[PET-OMAD-S (machine-learned potential)] antifluorite Na2Se, (111) in-plane biaxial strain of +1%: orientation-averaged phonon thermal conductivity at 300 K = 3.087 W/m-K, basal-plane (⊥ c) lattice thermal conductivity at T = 300 K = 3.015 W/m-K, c-axis lattice thermal conductivity at 300 K = 3.229 W/m-K, κ_l,avg (300 K, no isotope scattering) = 3.112 W/m-K
[DFT-PBEsol] orthorhombic FeSeS (P21212), (2+2) SL: orientation-averaged phonon thermal conductivity at 300 K = 21.39 W/m-K, κ_l,avg (300 K, no isotope scattering) = 23.30 W/m-K
[PET-OMat-S+D3(BJ) (machine-learned potential)] cubic BAs (F-43m), -3% biaxial strain in the (001) plane: orientation-averaged phonon thermal conductivity at 300 K = 1086 W/m-K, basal-plane (⊥ c) lattice thermal conductivity at T = 300 K = 1075 W/m-K, c-axis lattice thermal conductivity at 300 K = 1106 W/m-K, κ_l,avg (300 K, no isotope scattering) = 1211 W/m-K [experiment: unstrained BAs (F-43m): thermal conductivity 2400 W/(m K) (295 K, nanosecond TDTR with no transducer), thermal conductivity 1320 W/(m K) (295 K); unstrained BAs (zincblende, F-43m): thermal conductivity 1260 W/(m K) (single crystal, 298 K, isotopically pure 10B, highest of many spots, time-domain thermoreflectance)]
[PET-OMat-S (machine-learned potential)] GaAs, +1.2% uniaxial strain parallel to [110]: orientation-averaged phonon thermal conductivity at 300 K = 30.79 W/m-K, κ_l,avg (300 K, no isotope scattering) = 31.41 W/m-K [experiment: unstrained GaAs (F-43m): thermal conductivity 0.46 W/(cm K) (300 K)]
[PET-MAD-S 1.6+D3(BJ) (machine-learned potential)] wurtzite AlN (P63mc), -1% biaxial strain in the (0001) plane: orientation-averaged phonon thermal conductivity at 300 K = 325.1 W/m-K, basal-plane (⊥ c) lattice thermal conductivity at T = 300 K = 327.4 W/m-K, c-axis lattice thermal conductivity at 300 K = 320.4 W/m-K, κ_l,avg (300 K, no isotope scattering) = 325.5 W/m-K [experiment: unstrained AlN (2H, P63mc): thermal conductivity 2.85 W/(cm K); unstrained AlN (P63mc): thermal conductivity 170 W/(m K) (manufacturer's data); unstrained AlN (hexagonal, P63mc): thermal conductivity 285 W/(m K)]
[DFT-PBEsol] zincblende CdSe, (111) in-plane biaxial strain of +0.8%: orientation-averaged phonon thermal conductivity at 300 K = 8.973 W/m-K, basal-plane (⊥ c) lattice thermal conductivity at T = 300 K = 9.118 W/m-K, c-axis lattice thermal conductivity at 300 K = 8.684 W/m-K, κ_l,avg (300 K, no isotope scattering) = 9.276 W/m-K [experiment: unstrained CdSe (P63mc): thermal conductivity 9 W/(m K) (295 K); unstrained CdSe (hexagonal, P63mc): thermal conductivity 6.9 W/(m K) (single crystal, along c); unstrained CdSe (hexagonal, point group 6mm, P63mc): thermal conductivity 6.2 W/(m K) (single crystal, in the basal plane, 293 K)]
[DFT-PBEsol] ZnTe (F-43m): orientation-averaged phonon thermal conductivity at 300 K = 22.14 W/m-K, κ_l,avg (300 K, no isotope scattering) = 23.44 W/m-K [experiment: thermal conductivity 0.18 W/(cm K) (cubic, 300 K)]
[PET-OMat-S (machine-learned potential)] SnSi7 (P-4m2): orientation-averaged phonon thermal conductivity at 300 K = 36.54 W/m-K, basal-plane (⊥ c) lattice thermal conductivity at T = 300 K = 44.69 W/m-K, c-axis lattice thermal conductivity at 300 K = 20.25 W/m-K, κ_l,avg (300 K, no isotope scattering) = 39.69 W/m-K
[PET-MAD-S 1.6 (machine-learned potential)] diamond cubic Si (Fd-3m): orientation-averaged phonon thermal conductivity at 300 K = 159.6 W/m-K, κ_l,avg (300 K, no isotope scattering) = 170.4 W/m-K [experiment: thermal conductivity 150 W/(m K) (diamond cubic, 300 K)]
[PET-MAD-S 1.6 (machine-learned potential)] GaAl2P2As (P3m1): orientation-averaged phonon thermal conductivity at 300 K = 41.61 W/m-K, basal-plane (⊥ c) lattice thermal conductivity at T = 300 K = 48.86 W/m-K, c-axis lattice thermal conductivity at 300 K = 27.13 W/m-K, κ_l,avg (300 K, no isotope scattering) = 42.16 W/m-K
[PET-OMat-S (machine-learned potential)] O3-NaScO2 (R-3m) (remark: doubtful): orientation-averaged phonon thermal conductivity at 300 K = 9.758 W/m-K, basal-plane (⊥ c) lattice thermal conductivity at T = 300 K = 12.21 W/m-K, c-axis lattice thermal conductivity at 300 K = 4.861 W/m-K, κ_l,avg (300 K, no isotope scattering) = 9.761 W/m-K
[PET-OMat-S (machine-learned potential)] zinc-blende ZnSe (F-43m): orientation-averaged phonon thermal conductivity at 300 K = 15.88 W/m-K, κ_l,avg (300 K, no isotope scattering) = 16.73 W/m-K [experiment: thermal conductivity 18 W/(m K) (300 K, CVD material)]